DFT results

## rhombohedral CuAlC₂O₆ [R-3, #148]
MACE-MPA-0 (machine-learned potential) results
ΔHf: -1.67 eV per atom

## orthorhombic EuZrF₆ [Cmme, #67]
PBE+U results
ΔHf: -4.16 eV per atom

## hexagonal AgMgBO₃ [P6₃/mmc, #194]
r2SCAN+rVV10 results
ΔHf: -2.17 eV per atom

## hexagonal ZrSeTe [P6₃mc, #186]
PET-OMAD-S (machine-learned potential) results
remark: doubtful: it includes the strain energy of another functional's geometry
ΔHf: -1.00 eV per atom

## trigonal WMoSe₃Te [P3m1, #156]
DFT-LDA results
remark: doubtful: it includes the strain energy of another functional's geometry
ΔHf: -0.54 eV per atom

## Hf2Zr2VN5 [R-3m]
GGA-PBEsol results
ΔHf: -1.78 eV per atom

## zinc-blende GaSb [F-43m]
MACE-MPA-0 (machine-learned potential) results
ΔHf: -0.16 eV per atom
measured: formation enthalpy -41.9 kJ/mol

## hexagonal ZrFe₆Ge₆ [P6/mmm, #191], spins ferromagnetic
GGA-PBE results
ΔHf: -0.26 eV per atom

## monoclinic LiAu₇O₄ [C2/m, #12]
PBE+D4 results
remark: doubtful: it includes the strain energy of another functional's geometry
ΔHf: -0.08 eV per atom

## tetragonal ScTaO₄ [I-4m2, #119]
r2SCAN meta-GGA results
remark: doubtful: it includes the strain energy of another functional's geometry
ΔHf: -3.47 eV per atom

## Zr3Nb2WN6 [Cmmm]
GGA-PBEsol results
ΔHf: -1.37 eV per atom

## hexagonal SiC [P-6m2, #187]
DFT-LDA results
remark: doubtful: it includes the strain energy of another functional's geometry
ΔHf: 0.99 eV per atom
measured: SiC (cubic, F-43m): formation enthalpy -66.9 kJ/mol (298 K)

## orthorhombic KTi₂VF₁₀ [Fdd2, #43]
PBE+U results
ΔHf: -3.53 eV per atom

## NbCr3Rh2C [I-42d]
GGA-PBE results
ΔHf: 0.08 eV per atom

## tetragonal InGaScSb₃ [I4mm, #107]
r2SCAN meta-GGA results
remark: doubtful: it includes the strain energy of another functional's geometry
ΔHf: -0.31 eV per atom

## tetragonal KMgBi [P4/nmm, #129]
PET-OMAD-S (machine-learned potential) results
ΔHf: -0.50 eV per atom

## tetragonal Pb₂HgCl₆ [I4/mmm, #139]
r2SCAN meta-GGA results
ΔHf: -1.01 eV per atom

## monoclinic PtPdGeSi [Cm, #8]
PET-OMAD-S (machine-learned potential) results
ΔHf: -0.60 eV per atom

## tetragonal In₂AgSn [P4/mmm, #123]
GGA-PBE results
ΔHf: 0.02 eV per atom

## hexagonal Si₄C₃Ge [P6₃mc, #186]
rev-vdW-DF2 results
ΔHf: 0.03 eV per atom

## cubic Mg₂AuAg [Fm-3m, #225]
r2SCAN meta-GGA results
ΔHf: -0.43 eV per atom

## trigonal HgZnS₂ [P3m1, #156]
SevenNet-0 (machine-learned potential) results
ΔHf: -0.43 eV per atom

## orthorhombic Hf₂NbTa₂C₅ [Imm2, #44]
PET-OMAD-S (machine-learned potential) results
ΔHf: -0.85 eV per atom

## Au3CuSn2 [Immm]
GGA-PBEsol results
remark: doubtful: it relaxed to a cell whose proportions differ from the given one's by over 8%
ΔHf: -0.12 eV per atom

## orthorhombic InAuS [Pma2, #28]
optB88-vdW results
remark: doubtful: it includes the strain energy of another functional's geometry
ΔHf: -0.15 eV per atom

## tetragonal Na₂FeP₂O₇ [P-42₁m, #113]
PBE+U results
ΔHf: -2.52 eV per atom

## rhombohedral In₃AlSb₄ [R3m, #160]
r2SCAN meta-GGA results
remark: doubtful: it includes the strain energy of another functional's geometry
ΔHf: -0.23 eV per atom

## In4P3As [Amm2]
PET-OMAD-S (machine-learned potential) results
ΔHf: -0.20 eV per atom

## ZrTiS2Se2 [P-3m1]
MACE-MPA-0 (machine-learned potential) results
remark: doubtful: it includes the strain energy of another functional's geometry
ΔHf: -1.27 eV per atom

## trigonal ZnPbSeTe [P3m1, #156]
WC results
ΔHf: -0.26 eV per atom

## rhombohedral CrRuPt₂Cd₂ [R3m, #160]
GGA-PBE results
remark: doubtful
ΔHf: 0.30 eV per atom

## tetragonal PbZn₄S₅ [I4/mmm, #139]
GGA-PBE results
ΔHf: -0.44 eV per atom